Computed values

Ga4Al2P5As in Pmm2, no. 25 | DFT (r2SCAN) | E_f: -0.58 eV atom⁻¹
γ-stannous fluoride in P4_12_12, no. 92, +4.5% uniaxial deformation along [001] | PET-OMat-S (machine-learned potential) | average volume per atom: 19.9 Å^3/atom; vs measured: unstrained SnF2 (P212121): volume 18.11 Å³/atom (diffraction)
Al3Fe in Pm-3m, no. 221 | DFT-PBE (remark: doubtful) | bulk modulus B_0: 130 GPa
delta3-molybdenum mononitride, +0.75% (0001) biaxial strain | PET-OMAD-S (machine-learned potential) | average volume per atom: 9.9 Å^3/atom; vs measured: unstrained MoN (P63mc): volume 10.01 Å³/atom (diffraction)
TiW in Cmmm, no. 65 | CHGNet 0.3.0 (machine-learned potential) | lowest zone-centre optic mode frequency (negative when imaginary): 104.1 1/cm
rutile tin dioxide | GW (G0W0 from PBE) | calculated bandgap: 1.91 eV; vs measured: band gap 3.7 eV (rutile, 0 K)
Ti4AlN3 in P6_3/mmc, no. 194, +3% axial strain along [0001] at fixed cross-section | DFT-PBEsol | nearest-neighbor distance averaged over all atoms: 2.186 Å | shortest Al–X distance (X in the first shell): 2.899 Å | longest Al–X distance (X = first-shell neighbor): 2.964 Å
Cu3BiS3 in P2_12_12_1, no. 19, -1.2% (100) biaxial strain | DFT-PBE | electron effective mass m*: 0.56 m_0
YSc3In2N6 in Pmm2, no. 25 | DFT-PBE | average volume per atom: 12.6 Å^3/atom
ordered CdS0.5Se0.5 in P4/mmm, no. 123 | rev-vdW-DF2 | crystallographic density D_x: 6.392 g/cc | nearest-neighbor distance averaged over all atoms: 2.793 Å | cell parameter a: 3.950 Å | lattice parameter c: 5.591 Å | average distance from the Cd site to its 3 nearest neighbors: 2.793 Å
Si2GeO6 in C222, no. 21, -1.5% (100) biaxial strain | rigid-ion Morse (force field) | average volume per atom: 14.7 Å^3/atom
PbSn in R-3m, +3% biaxial strain in the (10-10) plane | DFT-PBEsol (remark: doubtful) | strain energy per atom: 3.558 meV atom⁻¹
Cd2Os2O7 in Fd-3m, -3% uniaxial strain along [111] | PET-OMAD-S (machine-learned potential) | average volume per atom: 11.7 Å^3/atom
Cu4In3Sn in Pmm2, no. 25, -1.2% uniaxial deformation along [001] | MACE-MPA-0 (machine-learned potential) | strain energy per atom: 0.557 meV atom⁻¹ | tension-positive uniaxial stress: -0.818 GPa
gallium phosphide | DFT-PBE | Voigt–Reuss–Hill shear modulus: 50.80 GPa | E_VRH: 124.9 GPa | single-crystal elastic constant C11: 125.2 GPa | single-crystal elastic constant C12: 52.78 GPa | single-crystal elastic constant C44: 63.72 GPa; vs measured: shear modulus 56.5 GPa, Young's modulus 139 GPa (polycrystal, 298 K), C11 141.2 GPa (single crystal, 300 K), C12 62 GPa (zincblende, 300 K), C44 70 GPa
RhAl3 in Pm-3m, no. 221 | revPBE | DOS within ~0.2 eV of E_F: 0.312 states/eV per atom | mean Fermi speed: 6.061 10⁵ m/s
Rh2VSn in Fm-3m, no. 225 | DFT-PBEsol | DOS within ~0.2 eV of E_F: 1.490 states/eV per atom | mean Fermi speed: 1.765 10⁵ m/s | spin polarization near the Fermi level: 53.37 % | maximum site-projected spin moment: 1.522 μ_B
Ti2YScO6 in P3m1, no. 156, at 6 GPa | DFT-PBE | relative volume change: -3.818 %
PbCd3Se4 in Cm, +2.4% biaxial strain in the (100) plane, other dimensions held | PW91 (remark: doubtful: the k-points may have missed a band edge, or a crossing of bands) | electron effective mass m*: 0.29 m_0
Na3BS3 in C2/c, +3% shear strain between [001] and [010] | SevenNet-0 (machine-learned potential) | strain energy per atom: 0.435 meV atom⁻¹ | shear stress τ: 0.222 GPa
IrHf2NbO8 in Cmm2, no. 35, +1.2% uniaxial deformation along [100] | DFT-PBE | calculated bandgap: 0.36 eV
Ba2ZrPbO6 in P4/mmm, no. 123 | revPBE (remark: doubtful: it includes the strain energy of another functional's geometry) | E_f: -2.38 eV atom⁻¹
Ga2SeTe2 in R-3m | rev-vdW-DF2 | crystallographic density D_x: 6.281 g/cc | nearest-neighbor distance averaged over all atoms: 2.755 Å | cell parameter a: 4.000 Å | lattice parameter c: 27.11 Å | average distance from the Ga site to its 6 nearest neighbors: 2.792 Å
ordered In0.5Ga0.5N in Pmn2_1, no. 31, +2% uniaxial deformation along [010] | DFT-PBE | strain energy per atom: 3.447 meV atom⁻¹ | tension-positive uniaxial stress: 4.123 GPa
tetragonal molybdenum digermanide, +0.5% (001) biaxial strain | DFT-PBEsol | lowest zone-centre optic mode frequency (negative when imaginary): 190.4 1/cm
zirconium trisulfide in P2_1/m, no. 11, constrained to the TiS3 lattice | PBE+D3(BJ) | bulk modulus B_0: 90 GPa
Al4Te2SeS in P3, no. 143 | DFT (LDA) | electron effective mass m*: 0.52 m_0
Hf2NbO6 in P-3m1, no. 164 | DFT-PBEsol | lowest zone-centre optic mode frequency (negative when imaginary): 85.49 1/cm
WN in P63/mmc | PET-OMat-S (machine-learned potential) | E_f: 0.01 eV atom⁻¹; vs measured: WN (δ, WC-type, P-6m2): formation enthalpy -0.127 eV/atom (298 K)
HfMo2N3 in P-6m2 | DFT-PBE | cell parameter a: 2.939 Å | lattice parameter c: 17.17 Å | crystallographic density D_x: 10.66 g/cc | nearest-neighbor distance averaged over all atoms: 2.214 Å | shortest Mo–X distance (X in the first shell): 2.196 Å | longest Mo–X distance (X = first-shell neighbor): 2.207 Å
magnesium hafnate in P4mm, no. 99 | MACE-MPA-0 (machine-learned potential) (remark: doubtful: it relaxed to a cell whose proportions differ from the given one's by over 8%) | E_f: -3.04 eV atom⁻¹
orthorhombic lanthanum tantalate, +1.5% biaxial strain parallel to (001), zero out-of-plane strain | DFT-PBE | electron effective mass m*: 1.28 m_0